DFT-HSE06 predicts that BaBiCuSe3 (space group Cmcm) (with the lattice vectors of BaBiCuTe3) has a computed band gap of 1.42 eV.
DFT-HSE06 predicts that Mo8Cr (space group I4/mmm) ((001) plane strained biaxially by +2%, remaining dimensions unchanged) has a computed band gap of 0.00 eV.
DFT-r2SCAN predicts that Sc5Hf3C8 (space group R-3m) (with the lattice vectors of Sc5Hf3N8) has a computed band gap of 0.00 eV.
MS-PBEl gives RuCo2Ni2Si10 (space group R3m) a computed band gap of 0.00 eV.
Experiment gives TiAl (phase not stated) a band gap of 0 eV (metallic, no gap). SCAN gives L10 TiAl a computed band gap of 0.00 eV.
HSE06+D3(BJ) predicts that C18H8N4Te2 (space group C2/m) (at 1 GPa) has a computed band gap of 0.00 eV.
DFT-HSE06 gives Pb2SnO4 (space group I4/mmm) (with the lattice vectors of Ba2SnO4) a computed band gap of 3.10 eV.
DFT-PBEsol predicts that InAl3SbAs3 (space group P3m1) (+2% biaxial strain in the (0001) plane, other dimensions held) has a computed band gap of 0.27 eV.
r2SCAN+D3(BJ) predicts that Hf4Se7Te (space group P3m1) (-1.5% biaxial strain in the (0001) plane) has a computed band gap of 0.00 eV.
DFT-PBEsol gives Sn4ZnTe5 (space group I4) a computed band gap of 0.00 eV.
DFT-HSE06 predicts that Ti3Nb2Mo2 (space group C2/m) has a computed band gap of 0.00 eV.
optB88-vdW gives CoRh4 (space group I4/m) (on the lattice of IrRh4) a computed band gap of 0.00 eV.
DFT-HSE06 predicts that Mg2Pt2ZnIn (space group P-4m2) (at 2 GPa) has a computed band gap of 0.00 eV.
When unstrained CaTiO3 (orthorhombic perovskite, Pnma) is measured, the band gap is 3.5 eV. DFT-HSE06 predicts that tetragonal CaTiO3 perovskite (uniaxial [110] strain of -1.5%) has a computed band gap of 3.89 eV.
MS1 gives Cd4HgS4Te (space group Cm) a computed band gap of 0.42 eV.
DFT-HSE06 gives Sc2SSe2 (space group C2/m) a computed band gap of 1.54 eV.